Simulation summary

| formula | space group | case | functional | remark | result | expt. |
|---|---|---|---|---|---|---|
| PdCsO<sub>6</sub>I | P312 | - | DFT-HSE06 | without LO-TO splitting | highest zone-center phonon 698 cm⁻¹ | - |
| GaSiP | R3m | - | PET-OMAD-S (machine-learned potential) | - | shear modulus (Hill average) 46.66 GPa; Young's modulus (Hill average) 117.1 GPa; elastic constant C11 144.9 GPa; elastic constant C12 51.63 GPa; elastic constant C13 39.63 GPa; elastic constant C33 166.4 GPa | - |
| Ir<sub>4</sub>YCa | F-43m | (001) biaxial strain, ε = +1% | PET-OMat-S (machine-learned potential) | without LO-TO splitting | highest zone-center phonon 221 cm⁻¹ | - |
| SrCaZrPbO6 | R3, no. 146 | +1.6% [1-100] uniaxial strain | DFT-r2SCAN | - | static dielectric constant 22.5 | - |
| Ga<sub>3</sub>BP<sub>3</sub>Bi | Amm2 | - | PET-OMat-S (machine-learned potential) | - | lowest optical phonon at the zone centre (negative if imaginary) 62.18 cm⁻¹ | - |
| Tl<sub>2</sub>AsF<sub>5</sub> | I4mm | - | DFT (LDA) | - | hole mass (harmonic mean over directions) 2.552 m_e | - |
| AgCu<sub>2</sub>Pd | P4/mmm | - | DFT-r2SCAN | - | density 10.26 g/cm³; mean distance to the nearest neighbour 2.641 Å; lattice constant a 4.003 Å; lattice constant c 3.447 Å; mean distance from the Ag site to its 12 nearest neighbours 2.705 Å | - |
| Al2BP3 | Imm2 | +0.75% biaxial strain in the (001) plane | DFT-r2SCAN | - | energy relative to the unstrained cell 1.096 meV/atom; mean in-plane stress, positive in tension 1.379 GPa | - |
| Ga<sub>6</sub>InP<sub>7</sub> | I-4m2 | - | DFT-HSE06 | - | theoretical smallest direct gap 2.197 eV | - |
| Cd3Hg2Se5 | I-4m2 | +2% uniaxial strain along [100] | MS1 | - | volume 29.5 Å³ per atom | - |
| GaTi<sub>2</sub>P | Cmcm | - | DFT-r2SCAN | - | lowest optical phonon at the zone centre (negative if imaginary) 84.67 cm⁻¹ | - |
| BaCaAuP | F-43m | - | mTASK | - | electron effective mass 0.20 electron masses | - |
| Y2C electride | R-3m | - | DFT-r2SCAN | - | lattice constant a 3.620 Å; lattice constant c 18.36 Å; density 4.537 g/cm³; mean distance to the nearest neighbour 2.487 Å | a = 3.616, c = 17.965 Å |
| ZnCa<sub>4</sub> | I4/m | at the lattice parameters of Sr<sub>4</sub>Zn | HSEsol | - | theoretical band gap 0.00 eV | - |
| LuSc<sub>3</sub>O<sub>6</sub> | P3m1 | - | DFT-PBEsol | - | volume 11.2 Å³ per atom | - |
| Al<sub>2</sub>TeSe | R3m | at the lattice parameters of Ga<sub>2</sub>TeSe | GW (G₀W₀@r²SCAN) | - | theoretical smallest direct gap 2.271 eV | - |
| PbCd<sub>2</sub>S<sub>2</sub>Se | P1 | - | DFT-PBEsol | without LO-TO splitting | highest zone-center phonon 257 cm⁻¹ | - |
| Ga<sub>7</sub>P<sub>3</sub>As<sub>2</sub>Sb<sub>2</sub> | R3m | under +3.6% shear between [11-20] and [0001] | DFT-r2SCAN | - | energy relative to the unstrained cell 3.736 meV/atom; shear stress 1.428 GPa | - |
| AlRbO<sub>2</sub> | I-42d | - | MACE-MPA-0 (machine-learned potential) | - | elastic constant C44 26.81 GPa; Poisson's ratio (Hill average) 0.311; longitudinal speed of sound in a polycrystal 5.426 km/s; transverse speed of sound in a polycrystal 2.842 km/s; elastic Debye temperature 374.6 K | - |
| ZnRb<sub>3</sub>F<sub>6</sub> | P-1 | - | DFT-PBEsol | - | lowest optical phonon at the zone centre (negative if imaginary) 39.04 cm⁻¹ | - |
| Ga<sub>2</sub>InScN<sub>4</sub> | C2/m | - | DFT-r2SCAN | - | theoretical smallest direct gap 2.384 eV | - |
| Ag<sub>2</sub>ZnZr | I-4m2 | - | r²SCAN+SOC | - | volume 17.5 Å³ per atom | - |
| Ga<sub>3</sub>In<sub>2</sub>As<sub>4</sub>P | I-4m2 | - | SCAN+rVV10 | - | formation energy -0.32 eV per atom | - |
| TaCu5 | P-62m | - | PET-MAD-S 1.6 (machine-learned potential) | - | shear modulus (Hill average) 64.88 GPa; Young's modulus (Hill average) 171.0 GPa; elastic constant C11 282.2 GPa; elastic constant C12 142.6 GPa; elastic constant C13 76.40 GPa; elastic constant C33 263.5 GPa | - |
| SrCO<sub>3</sub> | R3m | uniaxial [0001] strain of +1.5% | DFT-r2SCAN | without LO-TO splitting | highest zone-center phonon 1437 cm⁻¹ | unstrained SrCO3 (Pnma): highest zone-centre phonon 1546 cm⁻¹ (298 K, Raman spectroscopy) |
| Cs3TaS2Se2 | Fmm2, no. 42 | +1% (001) biaxial strain | DFT-HSE06 | - | theoretical band gap 3.40 eV | - |
| Mo<sub>2</sub>WVSi<sub>8</sub> | Pmmm | - | DFT-PBEsol | without LO-TO splitting | highest zone-center phonon 454 cm⁻¹ | - |
| Zn<sub>3</sub>N<sub>2</sub> | R-3c | - | DFT-r2SCAN | - | volume 11.2 Å³ per atom | - |
| Mn3Pb | Fm-3m | - | DFT-HSE06 | not the ground state | lowest optical phonon at the zone centre (negative if imaginary) 102.6 cm⁻¹ | - |
| In<sub>4</sub>Sr<sub>3</sub> | Immm | - | DFT-PBEsol | doubtful: it relaxed to a cell whose proportions differ from the given one's by over 8% | elastic Debye temperature 204.0 K | - |
| MgPb2SnSe4 | C2/m | - | DFT-PBEsol | - | formation energy -0.67 eV per atom | - |
| TiZnF<sub>6</sub> | Fm-3m | (001) biaxial strain, ε = +1.5% | r²SCAN50 | - | theoretical smallest direct gap 10.92 eV | - |